Calculated properties

Zn3SiGe2N6 in C2/m; revTPSS (remark: doubtful); hole effective mass (harmonic mean over directions) 0.642 m_0
MgSnO2 in Imma; AM05 (remark: doubtful); hole effective mass (harmonic mean over directions) 1.233 m_0
wurtzite BN, (0001) biaxial strain, ε = +1.5%; WC; hole effective mass (harmonic mean over directions) 0.704 m_0
In4Ga2P3As3 in Cm; GGA-PBE; hole effective mass (harmonic mean over directions) 0.090 m_0
ordered Si0.75Ge0.25O2 in Pmmm; LDA; hole effective mass (harmonic mean over directions) 1.253 m_0
ordered Ge0.5Si2.5N4 in I-4; LDA (remark: doubtful); hole effective mass (harmonic mean over directions) 1.380 m_0
BiSbSe3 in R3m; r2SCAN+D4; hole effective mass (harmonic mean over directions) 0.289 m_0; G_VRH 20.07 GPa; VRH Young's modulus 49.87 GPa; elastic constant C11 86.18 GPa; elastic constant C12 24.85 GPa
In2GaAlO6 in R3, +1% biaxial strain in the (0001) plane; r2SCAN+D4; hole effective mass (harmonic mean over directions) 1.944 m_0
Ti4PdPt3Sn4 in P-43m; BLYP; hole effective mass (harmonic mean over directions) 0.806 m_0
HfSiC2 in R3m, +1.5% uniaxial strain parallel to [1-100]; GGA-PBEsol; hole effective mass (harmonic mean over directions) 1.034 m_0
SnGeSiS6 in Cc, P = 2 GPa; LDA; hole effective mass (harmonic mean over directions) 0.799 m_0
elpasolite Cs2AgBiBr6, -2.25% uniaxial strain parallel to [111]; GGA-PBEsol; hole effective mass (harmonic mean over directions) 0.344 m_0; strain energy Es 1.153 meV per atom; uniaxial normal stress (compression negative) -0.453 GPa
SiO2 in P6_222; r²SCAN (remark: doubtful); hole effective mass (harmonic mean over directions) 2.655 m_0
In6Se5S, sheet, -2% uniaxial strain along a shortest lattice vector; r2SCAN+D3(BJ) (remark: doubtful); hole effective mass (harmonic mean over directions) 3.164 m_0
Ga3PAs2 in P3m1, in the Al3PAs2 lattice; GGA-PBEsol; hole effective mass (harmonic mean over directions) 0.084 m_0
ordered Cd0.5Zn0.5Se0.25S0.25Te0.5 in P3m1; GGA-PBEsol; hole effective mass (harmonic mean over directions) 0.204 m_0
LaLuAl2O6 in Fm-3m; GGA-PBEsol; hole effective mass (harmonic mean over directions) 0.766 m_0
ordered MoS1.75Se0.25 in P3m1, (0001) biaxial strain, ε = -1.5%; optB88-vdW; hole effective mass (harmonic mean over directions) 1.129 m_0
LaGaSc2O6 in R3; vdW-DF-cx; hole effective mass (harmonic mean over directions) 1.808 m_0
HfSi5N8 in Pm; GFN1-xTB (tight binding); hole effective mass (harmonic mean over directions) 2.490 m_0; G_VRH 54.59 GPa; VRH Young's modulus 147.3 GPa; Poisson's ratio (Voigt–Reuss–Hill average) 0.349; longitudinal sound velocity vl (polycrystalline) 7.450 km s⁻¹
BiCuSeO in P4/nmm, (110)-plane biaxial strain: -3%, cell clamped out of plane; LDA; hole effective mass (harmonic mean over directions) 0.362 m_0 [lab value: unstrained BiCuSeO (P4/nmm): hole mass 0.6 m_e (powder)]
ScZnInO4 in R3m; LDA (remark: doubtful); hole effective mass (harmonic mean over directions) 1.832 m_0
ordered ThNBr0.5Cl0.5 in P2_1/m, (001) biaxial strain, ε = -3%; GGA-PBEsol (remark: doubtful); hole effective mass (harmonic mean over directions) 1.182 m_0
Ta3VO10 in Pmm2; PBE+U (remark: doubtful); hole effective mass (harmonic mean over directions) 2.311 m_0